DFT results

rhombohedral PdNi2Sn4 [R-3m, rhombohedral], Sn(i)[0], 28-atom host supercell, chemical potentials taken from the elemental phases by HSE (remark: doubtful: it includes the strain energy of another functional's geometry) => ΔEf 1.1 eV
hexagonal Sc2N [P63mc, hexagonal], (11-20) facet, 6.4-Å-thick slab by HSE (remark: doubtful: it includes the strain energy of another functional's geometry) => surface formation energy 1.7 J m-2
orthorhombic Ti3Ga [Pmmn, orthorhombic] by r²SCAN => average volume per atom 16 A^3/atom [experimental value: Ti3Ga (P63/mmc): volume 16.54 Å³/atom (diffraction)]
tetragonal La2PdPtGa4Al8 [I4/mmm, tetragonal] by HSE => average volume per atom 19 A^3/atom
tetragonal Ti2Ni [I4/mmm, tetragonal], (101) facet, 14.2-Å-thick slab by r2SCAN+rVV10 => surface formation energy 2.7 J m-2
hexagonal ditungsten trinitride by DFT-LDA => N(E) within ~0.4 eV of EF 0.414 states/eV per atom
orthorhombic Yb2AgAuIn4 [Amm2, orthorhombic] by r²SCAN => average volume per atom 23 A^3/atom
monoclinic MnPdO4 [C2/m, monoclinic] by HSE (remark: not the ground state) => directionally averaged hole effective mass (harmonic mean) 1.780 m₀, largest atomic spin magnetic moment 2.841 μB
chalcopyrite CuGaTe2 [I-42d], Cd substituting for Ga, 1 in 10 by BEEF-vdW => calculated largest energy gap near the Fermi level 0.403 eV, calculated electronic gap between occupied and empty levels 0.000 eV [experimental value: undoped CuGaTe2 (chalcopyrite, I-42d): band gap 1.23 eV]
cubic LaAgInGa [F-43m, cubic] by GGA-PBEsol => G_VRH 14.21 GPa, modulus of elasticity (Hill average) 39.91 GPa, elastic constant C11 96.79 GPa, elastic constant C12 55.52 GPa, elastic constant C44 11.03 GPa, Voigt-Reuss-Hill Poisson ratio ν_VRH 0.404
tetragonal Zr6PdIn [I4/mmm, tetragonal], (100) facet, 6.6-Å-thick slab by HSE => workfunction 3.8 eV
La3MoO6 [R-3], neutral Mo vacancy (site 1 of 2), 40-atom cell, from the pure elements by GGA-PBEsol (remark: not the ground state; doubtful: two programs disagree under PBEsol) => ΔEf -1.4 eV